Simulation summary

With vdW-DF2, we obtain for Rb4Ge(P2S6)2 (C2/c) a volume of 29.5 A^3/atom. When Rb4Ge(P2S6)2 (C2/c) is measured, the volume is 27.35 Å³/atom (293 K, diffraction). Calculations on GdSi (Pnma) with GGA-PBE yield a volume of 22.3 A^3/atom. Experimentally, it has a volume of 22.12 Å³/atom (diffraction). Calculations on rock-salt uranium monoxide with PBE+D3 yield a volume of 14.0 A^3/atom. As measured, it has a volume of 14.89 Å³/atom (diffraction). Calculations on NbF5 (niobium pentafluoride) (C2/m) with PET-OMATPES (a learned potential that was trained on r2SCAN), at its own relaxed structure and not DFT's yield a volume of 13.9 A^3/atom. Experimentally, NbF5 (C2/m) has a volume of 14.72 Å³/atom (diffraction). With GGA-PBE, we obtain for BaHo2CuO5 (Pnma) a volume of 13.8 A^3/atom. In experiments on it, the volume is 13.67 Å³/atom (diffraction). Calculations on C15 LuIr2 with OFR2 yield a volume of 17.1 A^3/atom. When it is measured, the volume is 17.25 Å³/atom (diffraction). With PET-OMATPES (a learned potential that was trained on r2SCAN), at its own relaxed structure and not DFT's, we obtain for siderite (ferrous carbonate) (R-3c) a volume of 9.6 A^3/atom. In experiments on it, the volume is 9.75 Å³/atom (diffraction). With GGA-PBE, we obtain for Ba5(BO3)3F (Pnma) a volume of 16.7 A^3/atom. Experimentally, it has a volume of 16.12 Å³/atom (293 K, diffraction). Calculations on HfAu (P4/nmm) with r²SCAN yield a volume of 19.3 A^3/atom. Calculations on Cu2MnIn (Fm-3m) with r2SCANh yield a volume of 14.9 A^3/atom. When it is measured, the volume is 14.80 Å³/atom (diffraction). With r2SCAN-L, we obtain for cubic Laves phase SmRh2 a volume of 18.3 A^3/atom. Experiment gives it a volume of 17.61 Å³/atom (diffraction). Calculations on KCu4AsS4 (P21) with vdW-DF2 (remark: it relaxed far from the starting structure) yield a volume of 22.7 A^3/atom. In the lab, it shows a volume of 19.65 Å³/atom (293 K, diffraction).